Computed values

HISS run on chalcopyrite ZnGeAs2 (I-42d) finished: calculated band gap = 1.50 eV [measured: band gap 1.15 eV]
GGA-PBEsol run on CuZnInSe3 (Cm) finished: lowest optical phonon at the zone centre (negative if imaginary) = 52.08 cm⁻¹
MACE-MPA-0 (machine-learned potential) run on Cs2KCo3Se6 (C2/m, no. 12), (100) biaxial strain, ε = +2.4% finished: lowest optical phonon at the zone centre (negative if imaginary) = 34.46 cm⁻¹
PET-MAD-S 1.6 (machine-learned potential) run on IrBiTe (P2_13, no. 198) finished: volume = 23.7 Å³ per atom
GGA-PBEsol run on RbInW2O8 (P-3m1, no. 164) finished: lowest optical phonon at the zone centre (negative if imaginary) = 22.59 cm⁻¹, mean electronic relative permittivity = 2.890, long-wavelength refractive index (mean over directions) = 1.700, birefringence (extraordinary less ordinary index) = -0.044
GGA-PBEsol run on 4H-SiC finished: lowest optical phonon at the zone centre (negative if imaginary) = 188.7 cm⁻¹, mean lattice thermal conductivity at 300 K = 417.2 W/(m K), lattice thermal conductivity across the c axis at 300 K = 446.4 W/(m K), lattice thermal conductivity along the c axis at 300 K = 358.9 W/(m K), mean lattice thermal conductivity at 300 K with a single isotope of each element = 470.6 W/(m K) [measured: thermal conductivity 4.9 W/(cm K) (4H, very high purity, lightly n-type), thermal conductivity 471 W/(m K) (4H, single crystal, in the basal plane, 300 K, semi-insulating), thermal conductivity 324 W/(m K) (4H, single crystal, along c, 300 K, semi-insulating)]
GGA-PBEsol run on ScZrTi2P2 (I4mm, no. 107) finished: energy of formation = -1.25 eV per atom
GGA-PBEsol run on AgCdSn (I4mm, no. 107) finished: Drude plasma energy (mean over directions) = 8.582 eV, Drude plasma energy (in the basal plane) = 9.008 eV, Drude plasma energy (along c) = 7.659 eV, resistivity times mean free path, ρλ (mean over directions) = 8.641 10⁻¹⁶ Ω m², resistivity times mean free path, ρλ (in the basal plane) = 7.886 10⁻¹⁶ Ω m², resistivity times mean free path, ρλ (along c) = 10.69 10⁻¹⁶ Ω m²
PET-OMAD-S (machine-learned potential) run on B1 MgO finished: shear modulus (Hill average) = 126.8 GPa, Young's modulus (Hill average) = 302.3 GPa, elastic constant C11 = 296.0 GPa, elastic constant C12 = 97.25 GPa, elastic constant C44 = 149.3 GPa, Poisson's ratio (Hill average) = 0.192 [measured: shear modulus 130.2 GPa (experimental value quoted from Sinogeikin and Bass), Young's modulus 315 GPa (ceramic, 293 K), C11 286 GPa (periclase, single crystal, 298 K), C12 95.36 GPa (single crystal, 298 K), C44 148 GPa (single crystal, 293 K, ultrasonic), Poisson's ratio 0.18 (cubic)]
GGA-PBEsol run on chalcopyrite MgSiP2 (I-42d) (remark: without LO-TO splitting) finished: top optical phonon = 480 cm⁻¹
GGA-PBEsol run on RbCdBiF6 (P312) finished: mean electronic relative permittivity = 2.313, long-wavelength refractive index (mean over directions) = 1.521, birefringence (extraordinary less ordinary index) = -0.125
PET-OMat-S (machine-learned potential) run on K4CdBi2 (R-3m, no. 166) finished: shear modulus (Hill average) = 5.39 GPa, Young's modulus (Hill average) = 13.65 GPa, elastic constant C11 = 18.51 GPa, elastic constant C12 = 5.21 GPa, elastic constant C13 = 4.41 GPa, elastic constant C33 = 22.29 GPa
LDA run on BaCu2Te2 (P-3m1, no. 164) finished: mean electron mass = 0.33 electron masses
r²SCAN run on K2BaSrI6 (R3, no. 146), (0001) biaxial strain, ε = -1.5% finished: calculated band gap = 4.84 eV
rigid-ion Morse (force field) run on MgZn5O6 (P-3m1, no. 164), [0001] axis strained uniaxially by +1% finished: volume = 9.2 Å³ per atom
GGA-PBEsol run on In2ZnGeN4 (Pm, no. 6) finished: energy of formation = -0.04 eV per atom
PET-MAD-S 1.6 (machine-learned potential) run on ZrGaInAl (Pmmm, no. 47) (remark: doubtful: it relaxed to a cell whose proportions differ from the given one's by over 8%) finished: shear modulus (Hill average) = 36.43 GPa, Young's modulus (Hill average) = 95.66 GPa, Poisson's ratio (Hill average) = 0.313, longitudinal speed of sound in a polycrystal = 4.474 km/s, transverse speed of sound in a polycrystal = 2.334 km/s, elastic Debye temperature = 292.4 K
r²SCAN run on Ac2SeSBr2 (P-4m2, no. 115), (001) biaxial strain, ε = +1.5% finished: volume = 34.1 Å³ per atom
r²SCAN run on Lu2Mn3NiGe4 (C222, no. 21) finished: net moment = 1.09 μB per atom
DD-RSH-CAM run on ordered Mg0.5Cd0.5O (C2/c, no. 15) finished: calculated smallest direct gap = 3.367 eV
OFR2 run on ScTaO2 (R3m, no. 160) finished: volume = 11.2 Å³ per atom
GGA-PBEsol run on HfO2 (C2/m, no. 12) finished: energy of formation = -3.45 eV per atom [measured: HfO2 (P21/c): formation enthalpy -1145 kJ/mol (298 K, Barin thermochemical tables)]
r²SCAN run on MgCo3Al2 (P4/mmm, no. 123) finished: resistivity from phonons at 300 K (in the basal plane) = 3.426 μΩ cm, resistivity from phonons at 300 K (along c) = 4.321 μΩ cm, electron-phonon coupling constant λ = 0.069, electrons' mean free path at 300 K = 39.63 nm
r²SCAN+D3(BJ)-ATM run on Ba2AlTaO6 (Fm-3m, no. 225) finished: energy of formation = -3.35 eV per atom